Calculated properties

PBEsol predicts that Sr2Au3Ag4 in Fmmm (under uniaxial strain of +1.5% in the [001] direction, other dimensions fixed) has a mean density of states in a window of roughly ±0.2 eV centred on E_F of 0.335 states/eV per atom, an energy relative to the unstrained structure of 1.905 meV/atom and a uniaxial stress (+ tensile, − compressive) of 1.770 GPa.
GFN1-xTB (tight binding) predicts that AgCu8 in P-31m has a relative energy vs. the I4/mmm polymorph of -22.51 meV/atom.
HSE12 gives BiTe (bismuth monotelluride) in P6_3/mmc (remark: doubtful) a mean density of states in a window of roughly ±0.2 eV centred on E_F of 0.840 states/eV per atom.
PBEsol gives Lu2S2Te in P-3m1 a formation enthalpy of -1.76 eV atom⁻¹.
HSE06 gives MgGaF5 in C2/c ((100) biaxial strain, ε_∥ = -3.6%, ε_⊥ = 0) a mean nearest-neighbor separation of 1.857 Å, a minimum first-shell distance around F of 1.827 Å and a maximum first-shell bond length around fluorine of 1.964 Å.
rev-vdW-DF2 predicts that PbHgSe2 in Amm2 (under 4 GPa) has a mean atomic volume of 24.4 Å³/atom.
rev-vdW-DF2 predicts that Hf2NbSe2Te4 in P3m1 (+1.5% biaxial strain in the (0001) plane) has a calculated electronic band gap of 0.00 eV.
SCAN predicts that BaCaPb in P4/nmm has a mean atomic volume of 39.7 Å³/atom.
r2SCAN predicts that RbRuO2 in C2/c (under 1.5 GPa) has a calculated electronic band gap of 0.22 eV.
r2SCAN gives SrO4 (strontium superoxide) in C2/c (remark: doubtful: the average over energy may be far from the value at the Fermi level itself, and can even change the other way) a mean density of states in a window of roughly ±0.2 eV centred on E_F of 1.024 states/eV per atom.
GW (G₀W₀@r2SCAN) predicts that MgBePbSiAs4 in C2 has a calculated electronic band gap of 0.60 eV.
r2SCAN predicts that CuGe2SeTe2 in Imm2 has a mean atomic volume of 25.7 Å³/atom.
SevenNet-0 (machine-learned potential) predicts that SrPbO3 in I4/mcm has a formation enthalpy of -1.74 eV atom⁻¹. In the lab, SrPbO3 (Pnma) shows a formation enthalpy of -949.4 kJ/mol (powder, 298.15 K, isoperibol solution calorimetry in 6M HCl).
LDA predicts that Na3TaSe4 in I-42m has a mean atomic volume of 30.2 Å³/atom.
r2SCAN gives Cs2KZrOF5 in I4mm a B_0 of 37 GPa.
r2SCAN predicts that a sheet of TiS2 has an EA of 5.75 eV.
PBEsol predicts that Ca6As3P in Cm (keeping the Sr6As3P lattice) has an electron effective mass m* of 0.16 m₀.
PBEsol+D3(BJ) predicts that SrAsF in Cmcm (on the lattice of BaAsF) (remark: doubtful: the k-mesh, or the interpolation on it, may be too coarse) has a mean density of states in a window of roughly ±0.2 eV centred on E_F of 0.161 states/eV per atom.
PBEsol predicts that Ti5Al in Cmmm has a mean atomic volume of 16.3 Å³/atom.
r2SCAN predicts that Cu3InSn3Bi in Pmm2 (under 4.5 GPa) has a mean density of states in a window of roughly ±0.2 eV centred on E_F of 0.318 states/eV per atom.
r2SCAN predicts that PbSr2RhO5 in Immm has a formation enthalpy of -1.93 eV atom⁻¹.
MEAM (force field) predicts that MoPt in Pmma (+1% uniaxial strain along [100]) has an energy relative to the unstrained structure of 1.591 meV/atom and a uniaxial stress (+ tensile, − compressive) of 3.412 GPa.
r2SCAN gives Ca2CuAgMnO2S2 in I-4m2 a formation enthalpy of -1.68 eV atom⁻¹.
LDA gives C6H4BBrO2 in C2/c (remark: doubtful) a reciprocal of the direction-averaged inverse hole effective mass of 2.857 m₀.
SevenNet-l3i5 (machine-learned potential) predicts that In2BSbAs2 in Imm2 has a B_0 of 49 GPa.
PET-OMat-S (machine-learned potential) predicts that Mn5PtNi2 in I4/mmm has a mean atomic volume of 12.4 Å³/atom.
HSE06 gives Zr2Ag2ZnF14 in C2/m a formation enthalpy of -2.82 eV atom⁻¹.
r2SCAN gives SrAgAl3Ga3 in P4mm ((100)-plane biaxial strain: -1%) a mean atomic volume of 20.1 Å³/atom.
PBEsol predicts that NbPt2 in Fd-3m (remark: without LO-TO splitting) has a maximum zone-center phonon frequency (no LO-TO splitting) of 308 1/cm.
r2SCAN predicts that KRb2Ag3O6 in C2/m (C2/m site ordering, fraction of unlike pairs = 67%) has a relative energy vs. P2/m ordering of 0.129 meV/atom.
mBEEF predicts that MnFe3Pd3Ni in Pmm2 (+2.4% biaxial strain in the (001) plane) (remark: doubtful: the average over energy may be far from the value at the Fermi level itself, and can even change the other way) has a mean density of states in a window of roughly ±0.2 eV centred on E_F of 0.616 states/eV per atom.
MS1 predicts that C4H6I2N2Zn in Cmcm has an electron effective mass m* of 1.25 m₀.